Within PBEsol, NaCl-type strontium monoselenide is found to have a volume of 30 Å³ per atom. Measurements on it find a volume of 30.23 Å³/atom (diffraction). Within PBE, InFe5Sm (space group P6_3/mmc) is found to have a volume of 16 Å³ per atom. Within r2SCAN, LaScAl2O6 (space group P-3m1) is found to have a volume of 12 Å³ per atom. ZrMoN2 (space group P-6m2) (-1% uniaxial strain along [1-100]) was studied in PBE, where its volume equals 11 Å³ per atom. wurtzite aluminium antimonide (at 0.5 GPa) was studied in PBEsol, where its volume equals 29 Å³ per atom. When AlSb (F-43m) at ambient pressure is measured, the volume is 28.86 Å³/atom (diffraction). NiCu$_{3}$ (space group I4/mmm) was studied in PBE, where its volume equals 12 Å³ per atom. Within r2SCAN, bismuth scandium oxide (BiScO$_{3}$) (space group R3c) is found to have a volume of 14 Å³ per atom. Experiment gives BiScO3 (C2) a volume of 13.73 Å³/atom (diffraction). ordered Zr$_{1.5}$Ti$_{0.5}$O$_{3}$Se (space group Pm) was studied in r2SCAN, where its volume equals 15 Å³ per atom. Within SCAN, CuGaCl$_{4}$ (space group Cmmm) (at 6 GPa) is found to have a volume of 19 Å³ per atom. In experiments on CuGaCl4 (P-42c) at ambient pressure, the volume is 24.90 Å³/atom (288 K, diffraction). Within LDA, SbVSe4 (space group P-6m2) (spins ferromagnetic) is found to have a volume of 21 Å³ per atom. CaTiO3 (space group P4mm) was studied in PET-OMAD-S (machine-learned potential) (remark: doubtful: it relaxed to a cell whose proportions differ from the given one's by over 8%), where its volume equals 12 Å³ per atom. In the lab, CaTiO3 (Pnma) shows a volume of 11.17 Å³/atom (298 K, diffraction). Within PBEsol, SnWO5 (space group Pmc21) is found to have a volume of 16 Å³ per atom. Pb$_{2}$Ge$_{5}$C (space group P3m1) was studied in MACE-MPA-0 (machine-learned potential), where its volume equals 24 Å³ per atom. hcp cobalt metal (space group P6$_{3}$/mmc) (started as hcp) was studied in PBE, where its volume equals 11 Å³ per atom. Experiment gives it a volume of 11.07 Å³/atom (diffraction). Ba$_{2}$PbHf$_{3}$O$_{9}$ (space group P4/mmm) (at 5 GPa) was studied in r2SCAN, where its volume equals 14 Å³ per atom. Within rigid-ion Morse (force field), MgZnO2 (space group Pmc21) (+2% uniaxial strain along [100]) is found to have a volume of 12 Å³ per atom. BaNiSe$_{2}$ (space group R$\bar{3}$m) (+2% biaxial strain in the (0001) plane) was studied in PBEsol, where its volume equals 24 Å³ per atom. Within SevenNet-0 (machine-learned potential), VCr$_{7}$N$_{8}$ (space group P3m1) (remark: doubtful) is found to have a volume of 8 Å³ per atom. Lu4RuCo6Ge6 (space group Im-3m) was studied in PBE, where its volume equals 15 Å³ per atom. Within PBEsol, SrGa2As2 (space group P21/c) (-2% biaxial strain in the (001) plane) is found to have a volume of 23 Å³ per atom. WCoPtNi (space group Pmmm) was studied in PBEsol, where its volume equals 13 Å³ per atom. ordered Ga$_{0.5}$Al$_{0.5}$P (space group Pmc2$_{1}$) was studied in PBE, where its volume equals 21 Å³ per atom. Within PBEsol, Fe$_{4}$Ni (space group I4/mmm) is found to have a volume of 11 Å³ per atom. PdAuSn$_{2}$ (space group P$\bar{3}$m1) was studied in BLYP, where its volume equals 24 Å³ per atom. ordered AgCl$_{0.5}$I$_{0.5}$ (space group Amm2) was studied in rev-vdW-DF2, where its volume equals 24 Å³ per atom. Within PBEsol, RuNiCuAl (space group P4mm) (+1% uniaxial strain along [001]) is found to have a volume of 12 Å³ per atom. Within PBEsol, ordered Nb$_{0.5}$Ta$_{0.5}$TiSi$_{2}$ (space group Pmm2) is found to have a volume of 15 Å³ per atom. Ga$_{3}$ScAl$_{2}$N$_{6}$ (space group P31m) (-0.5% biaxial strain in the (0001) plane) was studied in PET-OMat-S (machine-learned potential), where its volume equals 12 Å³ per atom. ordered Sn$_{0.5}$Ge$_{0.5}$ (space group P6$_{3}$mc) was studied in GFN1-xTB (tight binding), where its volume equals 28 Å³ per atom. Within PBE, Ta$_{5}$Fe$_{4}$Si$_{4}$ (space group I4/m) is found to have a volume of 14 Å³ per atom. Within PBEsol, ordered PtIn$_{1.5}$Ga$_{0.5}$ (space group P$\bar{4}$m2) (at 1.5 GPa) is found to have a volume of 20 Å³ per atom. Within PET-OMAD-S+D3(BJ) (machine-learned potential), bismuth selenide chloride (BiSeCl) (space group Pnma) is found to have a volume of 25 Å³ per atom.